Calculations on monoclinic CaBiS2Br (#12) with DFT-r2SCAN yield a lowest Γ-point phonon frequency excluding acoustic modes (imaginary reported as negative) of 29.69 cm⁻¹, an average high-frequency dielectric constant of 5.629 and a polarization-averaged long-wavelength refractive index of 2.373.
With PBE0, we obtain for Pb2Hg2ZnS5 (I-4m2) a calculated Eg of 2.05 eV.
Calculations on trigonal Ga3Al2BP6 (#156) with HISS yield a calculated smallest direct gap of 1.991 eV and a harmonic average of the effective mass of holes over crystal directions of 0.318 mₑ.
With DFT-PBEsol, we obtain for orthorhombic ordered Mg0.25Zn0.75O (#65) a lowest Γ-point phonon frequency excluding acoustic modes (imaginary reported as negative) of 134.0 cm⁻¹, a direction-averaged lattice contribution to the thermal conductivity at 300 K of 8.978 W/m·K and an average κL at 300 K (isotopically pure) of 9.073 W/m·K.
Calculations on WMoSi2C4 (P3m1) (+1% uniaxial strain along [0001]) with DFT-r2SCAN yield a mean strain normal to the load axis of -0.269 %.
Calculations on rhombohedral Sc2PbSnO6 (#146) (+2% equibiaxial strain in (0001)) with SevenNet-l3i5 (machine-learned potential) (remark: without LO-TO splitting) yield a highest phonon wavenumber at q = 0 (without LO–TO splitting) of 601 cm⁻¹.
Calculations on monoclinic Zn2SnTe3Se (#8) with PET-MAD-S 1.6 (machine-learned potential) yield a formation energy of -0.46 eV/atom.
With DFT-HSE06, we obtain for rhombohedral KHF2 (#166) a lowest Γ-point phonon frequency excluding acoustic modes (imaginary reported as negative) of 129.2 cm⁻¹.
Calculations on TaNb2Mo2Rh (I4mm) (at 12 GPa) with DFT-PBEsol yield a density of states N(E) averaged over approximately EF ± 0.4 eV of 0.667 states/eV per atom.
With DFT-PBEsol, we obtain for cubic Mg3Ca (#221) an average volume per atom of 26.5 Å³/atom.
With DFT-HSE06, we obtain for tetragonal Zn2SnPbSb4 (#82) a formation energy of -0.07 eV/atom.
Calculations on rhombohedral BaSrHf2O6 (#146) (at a pressure of 2.5 GPa) with DFT-r2SCAN yield a static dielectric constant of 12.5.
Calculations on ε-TaN (#189) with HISS yield a density of states N(E) averaged over approximately EF ± 0.2 eV of 0.061 states/eV per atom.
With OFR2, we obtain for CdSnAsSb (R3m) a formation energy of -0.08 eV/atom.
Calculations on orthorhombic BiMoN3 (#63) (-3% equibiaxial strain in (001)) with DFT (LDA) yield a strain energy Es of 25.69 meV/atom and an average in-plane stress (σxx + σyy)/2 (tensile > 0) of -10.57 GPa.
With DFT-r2SCAN, we obtain for cubic SrCaAuBi (#216) a unit-cell edge length a of 7.786 Å, a crystal density of 7.511 g/cm³ and a nearest-neighbor distance averaged over all atoms of 3.371 Å.
With SCAN+rVV10, we obtain for Ag (Fm-3m) (+3% biaxial strain in the (111) plane, other dimensions held) a density of states N(E) averaged over approximately EF ± 0.2 eV of 0.269 states/eV per atom, an average band velocity magnitude at EF of 14.41 10⁵ m/s, an unscreened plasma energy averaged over polarisation directions of 9.072 eV, an unscreened plasma energy in the basal plane of 9.035 eV, an intraband plasma frequency ωp (E ∥ c) of 9.147 eV and an orientation-averaged ρλ product of 8.820 10⁻¹⁶ Ω m². When unstrained Ag (Fm-3m) is measured, the plasma energy is 9.12 eV (Drude model), the plasma energy is 8.9 eV (Drude fit to optical data) and the plasma energy is 8.88 eV (Drude fit to reflectance).
Calculations on trigonal EuMn2Bi2 (#164) with DFT-PBEsol (remark: not the ground state) yield a density of states N(E) averaged over approximately EF ± 0.2 eV of 1.532 states/eV per atom, a spin polarisation of the electronic states near the Fermi level of -24.76 %, a Voigt–Reuss–Hill shear modulus of 9.69 GPa, a polycrystalline Young's modulus (Hill) of 26.75 GPa, an elastic tensor component C11 of 49.88 GPa and an elastic tensor component C12 of 28.27 GPa.
With rVV10, we obtain for orthorhombic Pb2SO (#26) a formation energy of -0.82 eV/atom.
Calculations on tetragonal ordered In0.2Al0.8P (#82) with LAK yield a harmonic average of the effective mass of holes over crystal directions of 0.369 mₑ.
With DFT-r2SCAN, we obtain for W5Ru (Cmmm) an average volume per atom of 15.6 Å³/atom.
Calculations on orthorhombic ordered In0.5Al0.5S (#24) with PET-OMAD-S (machine-learned potential) (remark: without LO-TO splitting) yield a highest phonon wavenumber at q = 0 (without LO–TO splitting) of 474 cm⁻¹.
With GFN1-xTB (tight binding), we obtain for Ti3MoC2N2 (Cmmm) a B0 of 227 GPa.
Calculations on orthorhombic CsHg2GaSe4 (#23) with DFT (LDA) yield an average volume per atom of 29.7 Å³/atom.
With DFT (LDA), we obtain for rhombohedral ordered AlP0.5Sb0.5 (#160) an average volume per atom of 24.0 Å³/atom.
Calculations on trigonal Zn3Se2Te (#156) with DFT-PBEsol yield a formation energy of -0.55 eV/atom.
With DFT (LDA), we obtain for monoclinic PdGa2S4 (#12) a density of states N(E) averaged over approximately EF ± 0.2 eV of 0.479 states/eV per atom.
With DFT-PBEsol, we obtain for trigonal LaLuO3 (#156) (at a pressure of 12 GPa) an average volume per atom of 13.2 Å³/atom.
With MS-PBEl, we obtain for trigonal MgP2O6 (#162) a harmonic average of the effective mass of holes over crystal directions of 2.873 mₑ.
With r²SCAN+D3(BJ), we obtain for monoclinic Al2SSe2 (#9) a static dielectric constant of 8.2.
Calculations on tetragonal TaRhCoZn (#119) with DFT-r2SCAN yield a unit-cell edge length a of 4.017 Å, a unit cell dimension c of 6.732 Å, a crystal density of 12.48 g/cm³, a nearest-neighbor distance averaged over all atoms of 2.621 Å, a d_min(Rh–first shell) of 2.621 Å and a longest center-to-vertex distance in the Rh coordination polyhedron of 2.841 Å.
Calculations on tetragonal Na2Ca2PAs (#99) with PET-OMat-S (machine-learned potential) yield an average volume per atom of 29.5 Å³/atom.